Calculated properties

hexagonal HfTiAsB [P6₃mc] / PET-MAD-S 1.6 (machine-learned potential) / elastic tensor component C44 138.1 GPa / VRH Poisson's ratio 0.212 / longitudinal wave velocity of the polycrystalline aggregate 5.890 km s⁻¹ / shear sound speed (polycrystalline) 3.560 km s⁻¹ / θD from elastic constants 469.6 K
rhombohedral Zr₄NbC₃N₂ [R3̄m] / GGA-PBEsol / volume 12 Å3/atom
Al3S4 [Cmmm] / r²SCAN / mass per unit volume 2.831 g cm⁻³ / avg. NN distance rNN 2.423 angstrom / cell length a 7.146 angstrom / b lattice parameter 9.804 angstrom / c-axis length 3.503 angstrom / ⟨dNN⟩ (Al site, 6-fold coordination) 2.461 angstrom
tetragonal Nb₈Re [I4/mmm] / PET-OMat-S (machine-learned potential) / B0 186 GPa
δ-AuSn [P63/mmc], +1% biaxial strain in the (0001) plane / HSE / N(E) within ~0.2 eV of EF 0.293 states/eV per atom / mean magnitude of the group velocity on the Fermi surface 13.15 10⁵ m/s / E(ε) − E(0) 2.189 meV atom⁻¹ / average in-plane stress (tensile positive) 1.561 GPa
trigonal HfMo₂Si₂C₅ [P3m1] / GGA-PBEsol / theoretical band gap Eg 0.0 eV
monoclinic Ta₂TiO₆ [C2/m], C2/m configuration, 33% heteroatomic pairs / HSE / largest on-site spin moment 0.826 μ_B
cubic Na₂O [Fd3̄m], (111) biaxial strain, ε = +1% / DFT-LDA / volume 39 Å3/atom [experimental value: unstrained Na2O (Fm-3m): volume = 14.25 Å³/atom (diffraction)]
tetragonal Sc₂PtAl₄Ge₂ [I4/mmm] / PET-OMat-S (machine-learned potential) / G_VRH 41.95 GPa / E_Hill 109.2 GPa / elastic tensor component C11 143.2 GPa / elastic tensor component C12 50.40 GPa / elastic tensor component C13 69.02 GPa / elastic tensor component C33 168.0 GPa
tetragonal NbAu [P4/mmm], +2% biaxial strain in (001), no Poisson relaxation / r²SCAN / avg. NN distance rNN 2.938 angstrom / minimum distance from Nb to its nearest neighbors 2.938 angstrom / maximum distance from Nb to its first-shell neighbors 2.951 angstrom
trigonal MnS₂ [P3̄m1], (0001) biaxial strain, ε = +2.4% / rev-vdW-DF2 / orbital magnetic moment of the most magnetic element 0.002 μ_B / E(ε) − E(0) 6.961 meV atom⁻¹ / average in-plane stress (tensile positive) 3.079 GPa
cubic IrRh₃ [Pm3̄m] / GGA-PBEsol / N(E) within ~0.2 eV of EF 1.243 states/eV per atom / mean magnitude of the group velocity on the Fermi surface 4.889 10⁵ m/s / G_VRH 188.9 GPa / E_Hill 472.7 GPa / elastic tensor component C11 508.6 GPa / elastic tensor component C12 220.4 GPa
monoclinic Ga₂AlPTe₃ [Cm] / GGA-PBEsol / volume 27 Å3/atom
Zr2WRu3Si3 [Amm2] / OFR2 / N(E) within ~0.2 eV of EF 0.569 states/eV per atom
orthorhombic RbAu₂PSe₄ [I222], (001) biaxial strain, ε = +1.5% / r²SCAN+SOC / volume 30 Å3/atom
FeV2TeS5 [Cm] / vdW-DF / enthalpy of formation -0.7 eV/atom
monoclinic Cu₈AgAu [P2/m] / SevenNet-0 (machine-learned potential) / G_VRH 35.92 GPa / E_Hill 99.25 GPa / VRH Poisson's ratio 0.382 / longitudinal wave velocity of the polycrystalline aggregate 4.300 km s⁻¹ / shear sound speed (polycrystalline) 1.881 km s⁻¹ / θD from elastic constants 266.9 K
trigonal Pb₂TeSe₆ [P3̄1m] / rev-vdW-DF2 / enthalpy of formation -0.1 eV/atom
tetragonal MnRh₅Co₂ [I4/mmm] / GGA-PBEsol (remark: without LO-TO splitting) / highest phonon wavenumber at q = 0 (without LO–TO splitting) 258 cm⁻¹
tetragonal Pd₂CuGa [P4/mmm] / WC / volume 14 Å3/atom
tetragonal ScAuIn₅ [P4/mmm] / PET-OMAD-S (machine-learned potential) / G_VRH 12.30 GPa / E_Hill 34.72 GPa / elastic tensor component C11 84.27 GPa / elastic tensor component C12 48.91 GPa / elastic tensor component C13 60.10 GPa / elastic tensor component C33 83.20 GPa
trigonal SnGeSSe₃ [P3m1] / r²SCAN+D3(BJ) / enthalpy of formation -0.3 eV/atom
hexagonal IrNi₃SiGe [P6̄m2] / HSE / N(E) within ~0.2 eV of EF 0.365 states/eV per atom
trigonal Ru₅Pt₂Si₂Ge₂ [P3m1], at 20 gigapascals / MACE-MPA-0 (machine-learned potential) / volume 14 Å3/atom
trigonal RuCo₂NiAl₂ [P3m1], at 7.5 gigapascals / HSE / volume 12 Å3/atom
9R-BaSiO₃ / DFT-LDA / theoretical Eg (direct) 3.793 eV
cubic Ba₂PdS [Fd3̄m] / PET-OMat-S (machine-learned potential) / shear sound speed (polycrystalline) 1.882 km s⁻¹ / θD from elastic constants 191.3 K
Al5InN6 [P2/m] / r²SCAN / direction-averaged hole mass mh (harmonic mean) 0.889 m₀
monoclinic FePSe [P2₁/c], [001] axis strained uniaxially by -0.75% / GGA-PBEsol (remark: doubtful: the gap is so narrow that the bands may be inverted) / CBM effective mass 1.91 m₀
rhombohedral Ta₂VFe₃ [R3̄m], +4.5% biaxial strain in (0001), no Poisson relaxation / DFT-LDA / total magnetic moment per atom 0.0 Bohr magnetons per atom
tetragonal K₂MgCl₂I₂ [I4/mmm], at 0.5 gigapascals / GGA-PBEsol / volume 30 Å3/atom
orthorhombic TaCu₆Al₅ [Cmmm], (001) biaxial strain, ε = +1.6% / r²SCAN / cell length a 4.138 angstrom / b lattice parameter 12.72 angstrom / c-axis length 6.127 angstrom / mass per unit volume 7.181 g cm⁻³ / avg. NN distance rNN 2.521 angstrom / minimum distance from Ta to its nearest neighbors 2.670 angstrom